Calculated properties

crystal  symmetry  functional  result  experimental value
Gd2ZnTiO6  P21/c  HSE06  calculated band gap 4.80 eV  band gap 3.8 eV (powder, diffuse reflectance)
Cu2B2SeS3  C2  r2SCAN  density 4.57 g/cm³; energy above competing phases 21 meV/atom; cohesive energy 4.32 eV/atom  -